- SrTaF7 (strontium tantalum fluoride) (P21/m), (010) facet, 7.2 Å thick: HSE12s calculated Eg 8.58 eV
- intermetallic Mg4LaIr2 (P42/mnm), (100) facet, 8.4 Å thick: GGA-PBEsol vacuum work function 3.72 eV
- intermetallic IrNiRhAl4 (Amm2): GGA-PBEsol volume per atom 14.2 Å³ per atom
- AsSbSiZn (I212121): r²SCAN+SOC hole effective mass (harmonic mean over directions) 0.136 m_e
- Hf2SSe5Ti (Cm), Br_Se (site 5 of 5), 1/15 substitution: rVV10 substitution energy E_sub -0.71 eV
- Y2Sc2In3N7 (C2/m), neutral Y vacancy, 42-atom cell, from the pure elements: r²SCAN E_form 8.79 eV
- AtBr3Tl4 (Cmmm), Zn_Tl (next to 2 At and 4 Br), 1/16 substitution: HSE calculated max. energy gap near EF 1.191 eV, calculated gap between the highest occupied and lowest unoccupied levels 1.044 eV, total spin magnetic moment of the cell 1 μ_B, maximum site-projected spin moment 0.400 μ_B
- SeSiY2 (R-3m): r²SCAN+rVV10 formation enthalpy -1.55 eV atom⁻¹
- intermetallic Co2PtNi2, (001)-oriented slab, ~8 Å slab cut parallel to {110} of the tetragonal parent structure, with Fe occupying the outermost Co sites: r²SCAN DOS within ~0.2 eV of EF 0.697 states/eV per atom, degree of spin polarisation around EF -57.39 %, maximum site-projected spin moment 3.349 μ_B
- CoMoP2 (cobalt molybdenum phosphide) (P63/mmc): N12 (remark: doubtful: it includes the strain energy of another functional's geometry) formation enthalpy -0.86 eV atom⁻¹
- As2BiSeY4 (P2/m), Lu_Y (next to 3 As, 2 Bi and 1 Se), 1/16 substitution: PET-OMat-S (machine-learned potential) substitution energy E_sub 0.28 eV
- MgCdS2 (magnesium cadmium sulfide) (P3m1): HSE calculated max. energy gap near EF 2.896 eV, calculated gap between the highest occupied and lowest unoccupied levels 2.896 eV
- RbCrI3 (C2/m): r²SCAN volume per atom 39.6 Å³ per atom [experimental value: RbCrI3 (C2): volume 37.65 Å³/atom (diffraction)]
- KNa2Au3As2 (potassium sodium gold arsenide) (R-3m), Pb_Na, 1/8 substitution: PET-OMat-S (machine-learned potential) substitution energy E_sub 1.33 eV
- LiLuTe2 (lithium lutetium telluride) (P-3m1): r²SCAN+D3(BJ)-ATM me* 0.47 m_e
- monazite-type AsLaO4, Ge_As, 1/4 substitution: HSE cell parameter a 6.850 angstrom, b lattice parameter 7.207 angstrom, cell parameter along the c axis 8.543 angstrom, ⟨d⟩ from the doped site to its 4 NNs 1.757 angstrom, change in average atomic volume 1.320 %
- intermetallic VMnAl2 (P4/mmm), Ni_Mn, 1/8 substitution: GGA-PBEsol DOS within ~0.4 eV of EF 0.710 states/eV per atom, degree of spin polarisation around EF -8.69 %, total spin magnetic moment of the cell 15.66 μ_B, maximum site-projected spin moment 2.371 μ_B
- Hf2STe3 (C2/m): BEEF-vdW DOS within ~0.4 eV of EF 0.214 states/eV per atom
- intermetallic CoNi4Cu5 (C2/m): EAM (force field) B0 142 GPa
- Pb3S2Te (C2/c), (010) surface, 19.5 Å film: LAK EA 3.96 eV
- intermetallic MnIrCoAl (F-43m), (110) facet, 8.3 Å thick: HSE DOS within ~0.2 eV of EF 0.305 states/eV per atom, degree of spin polarisation around EF 5.28 %, maximum site-projected spin moment 4.131 μ_B
- Mg3In2SnO8 (magnesium indium tin oxide) (Cm), Mg_In[0] (site 1 of 2), relative to the pure elements, supercell of 28 atoms: SevenNet-l3i5 (machine-learned potential) E_form -0.81 eV
- GeN6SiSr6 (R3): MACE-MPA-0 (machine-learned potential) formation enthalpy -0.82 eV atom⁻¹
- Ca3AgIn2 (P4/mmm), (110) surface, 7.8 Å film: rev-vdW-DF2 (remark: doubtful) DOS within ~0.2 eV of EF 0.646 states/eV per atom